Calculated properties

- TiCu$_2$ in P6/mmm, Mg$_\text{Ti}$, on 1 of 9 sublattice sites: PET-OMAD-S (machine-learned potential) substitution energy 1.07 eV
- Co5Ag3 in Imm2: GGA-PBEsol bulk modulus 174 GPa
- Ni$_2$CuIn$_2$ in P3m1, (11$\bar{2}$0) surface, film 6.3 angstroms in thickness: SevenNet-0 (machine-learned potential) surface energy 0.92 J/m²
- HfPdAu$_2$ in Pmmn, neutral V$_\text{Au}$, 32-atom simulation cell: r2SCAN meta-GGA density of states within about 0.4 eV of the Fermi level 0.412 states/eV per atom
- Y$_2$CN$_2$O$_2$ in P6$_3$/mmc, Si$_\text{C}$, on 1 of 6 sublattice sites: r2SCAN+rVV10 computed widest gap near the Fermi level 2.372 eV, computed gap between filled and empty levels 2.372 eV
- Mg$_6$In$_2$Ga in P$\bar{6}$2m, Cd$_\text{In}$, on 1 of 6 sublattice sites: r2SCAN meta-GGA lattice constant a 8.008 Å, lattice constant c 3.502 Å, mean distance from the doped site to its 11 nearest neighbours 3.091 Å, change in volume per atom -0.279 %
- Sc3Ru2NiSn3 in P-62m, (10-10) surface, 19.2 Å film: HSE06 hybrid DFT density of states within about 0.2 eV of the Fermi level 0.595 states/eV per atom
- Sr$_2$VInAl$_2$S$_8$ in P$\bar{4}$2m: HISS bulk modulus 38 GPa
- Co3PtNi2, (001) film, about 10 Å thick: GGA-PBEsol net magnetic moment 1.20 μB per atom
- scheelite LuVO$_4$, Sb$_\text{V}$, on 1 of 4 sublattice sites: SG4 computed widest gap near the Fermi level 2.659 eV, computed gap between filled and empty levels 2.659 eV [experiment: undoped LuVO4 (I41/amd): band gap 3.87 eV (luminescence excitation spectra)]
- ScRh$_6$As$_4$ in P$\bar{6}$m2, Sb$_\text{As}$ (9-fold site), on 1 of 12 sublattice sites: r2SCAN+rVV10 density of states within about 0.4 eV of the Fermi level 0.506 states/eV per atom
- MnS$_6$F$_2$ in C2/m, two-dimensional crystal, 2-layer: HSE06+D3 (remark: not the ground state) cleavage energy 0.28 J/m²
- ScAl$_3$Te$_6$ in R3: GGA-PBEsol shear modulus (Hill average) 21.17 GPa, Young's modulus (Hill average) 54.13 GPa, energy of mixing from Sc2Te3 and Al2Te3 in the R-3 structure 28.71 meV/atom, Poisson's ratio (Hill average) 0.278, longitudinal speed of sound in a polycrystal 3.544 km/s, transverse speed of sound in a polycrystal 1.964 km/s
- Y$_2$IrGa$_3$ in P6$_3$/mmc, (10$\bar{1}$0) surface, film 4.7 angstroms in thickness: MACE-MPA-0 (machine-learned potential) surface energy 1.03 J/m²
- Ti$_6$PtSn$_2$ in P$\bar{6}$2m, neutral V$_\text{Sn}$, 27-atom simulation cell: r2SCAN meta-GGA density of states within about 0.4 eV of the Fermi level 1.094 states/eV per atom
- Zr$_2$VN$_2$ in C2/m, (110) surface, film 4.1 angstroms in thickness: PET-MAD-S 1.6 (machine-learned potential) surface energy 2.55 J/m²